DFT results

We ran PET-MAD-S 1.6 (machine-learned potential) on HfZrTiN3 (Imm2) (+0.8% biaxial strain in the (001) plane) and found that its V/N is 11.3 Å³ per atom.
We ran GGA-PBEsol on tetragonal BiTaO4 (I4_1/amd, no. 141) and found that its V/N is 15.6 Å³ per atom. As measured, BiTaO4 (Pnna) has a volume of 13.72 Å³/atom (diffraction).
When HfZrO4 (Pmmn) (+1.6% uniaxial strain along [100]) is calculated with GGA-PBEsol, the V/N is 11.0 Å³ per atom.
When BiNbO4 (Cmmm) is calculated with PET-OMAD-S (machine-learned potential), the V/N is 14.1 Å³ per atom. Measurements on BiNbO4 (P-1) find a volume of 13.55 Å³/atom (diffraction).
When trigonal MgSiN2 (P3m1, no. 156) is calculated with PET-OMat-S+D3(BJ) (machine-learned potential), the V/N is 10.8 Å³ per atom.
When orthorhombic Pb2ZrGeO6 (Amm2, no. 38) is calculated with GGA-PBEsol, the V/N is 13.5 Å³ per atom.
We ran PBE+D3(BJ) on laitakarite (Bi4Se3) (+0.8% biaxial strain in the (0001) plane) and found that its V/N is 30.0 Å³ per atom. In the lab, unstrained Bi4Se3 (R-3m) shows a volume of 30.08 Å³/atom (diffraction).
When cubic FeCoPd2 (Fm-3m, no. 225) is calculated with EAM (force field), the V/N is 13.1 Å³ per atom.
When ZnBi2SnO6 (R3) is calculated with MACE-MPA-0 (machine-learned potential), the V/N is 14.0 Å³ per atom.
When Tl3AsO3 (R3m) is calculated with r²SCAN, the V/N is 21.0 Å³ per atom.
We ran GGA-PBEsol on trigonal ScInAl2N4 (P3m1, no. 156) (at 1.5 GPa) and found that its V/N is 12.5 Å³ per atom.
When orthorhombic Al2AsSb (C222, no. 21) (-1.5% uniaxial strain along [100]) is calculated with PET-OMat-S (machine-learned potential), the V/N is 26.5 Å³ per atom.
We ran GGA-PBEsol on Mg2Zn2S3Se (P3m1) and found that its V/N is 21.6 Å³ per atom.
When orthorhombic Ba2ZnS3 (Pnma, no. 62) (-1.5% biaxial strain in the (001) plane) is calculated with GGA-PBE, the V/N is 27.0 Å³ per atom. When unstrained Ba2ZnS3 (Pnma) is measured, the volume is 26.74 Å³/atom (diffraction).
We ran SevenNet-l3i5 (machine-learned potential) on rhombohedral Hf3Zr2B4N (R3m, no. 160) and found that its V/N is 13.8 Å³ per atom.
We ran GGA-PBEsol on monoclinic ZrSi3O8 (C2/m, no. 12) and found that its V/N is 9.0 Å³ per atom.
We ran r2SCAN+D4 on BeO (F-43m) and found that its V/N is 6.8 Å³ per atom. Measurements on BeO (P63mc) find a volume of 6.90 Å³/atom (diffraction).
When tetragonal SnCSi6 (P-42m, no. 111) (+2.25% uniaxial strain along [001]) is calculated with GGA-PBE, the V/N is 19.2 Å³ per atom.
We ran GGA-PBEsol on orthorhombic Nb2O5 (Pbam, no. 55) and found that its V/N is 17.3 Å³ per atom. Measurements on Nb2O5 (C2/c) find a volume of 11.91 Å³/atom (diffraction).
When monoclinic Mg3HgF8 (C2/m, no. 12) is calculated with GGA-PBEsol, the V/N is 12.3 Å³ per atom.
When Na3AsS4 (I-43m) is calculated with GGA-PBEsol, the V/N is 21.4 Å³ per atom.
When α-Ti3C2Si (-0.75% biaxial strain in the (11-20) plane) is calculated with PET-MAD-S 1.6 (machine-learned potential), the V/N is 12.0 Å³ per atom. In the lab, unstrained Ti3C2Si (P63/mmc) shows a volume of 11.96 Å³/atom (diffraction).
We ran GGA-PBE on defect chalcopyrite CdIn2Se4 (+1.2% biaxial strain in the (100) plane) and found that its V/N is 30.5 Å³ per atom.
When orthorhombic Cd2ZnSeTe2 (Imm2, no. 44) (+3% biaxial strain in the (100) plane) is calculated with r²SCAN, the V/N is 31.8 Å³ per atom.
When 14H-SiC (at 2.5 GPa) is calculated with Vashishta (force field), the V/N is 10.2 Å³ per atom. Experimentally, SiC (P3m1) at ambient pressure has a volume of 10.35 Å³/atom (diffraction).
When monoclinic InB3N4 (C2/m, no. 12) is calculated with r2SCAN+D3(BJ), the V/N is 10.4 Å³ per atom.
We ran Vashishta (force field) on orthorhombic SiO2 (Ama2, no. 40) (+2% biaxial strain in the (100) plane) and found that its V/N is 15.1 Å³ per atom. In experiments on unstrained SiO2 (P3221), the volume is 13.03 Å³/atom (diffraction).
When trigonal Ga2AlPSb2 (P3m1, no. 156) (+1.5% biaxial strain in the (0001) plane) is calculated with PET-MAD-S 1.6 (machine-learned potential), the V/N is 26.8 Å³ per atom.
We ran MEAM (force field) on tetragonal CoCu2 (I4/mmm, no. 139) (+2% biaxial strain in the (110) plane) and found that its V/N is 11.9 Å³ per atom.
When SnSiO4 (Cmmm) is calculated with GGA-PBE, the V/N is 10.2 Å³ per atom.
When monoclinic MgCu3O4 (Cm, no. 8) (at 5 GPa) is calculated with GGA-PBEsol, the V/N is 11.0 Å³ per atom.
We ran PET-OMAD-S+D3(BJ) (machine-learned potential) on tetragonal La3Ti2N3O4 (I-4m2, no. 119) (-1% uniaxial strain along [001]) and found that its V/N is 12.8 Å³ per atom.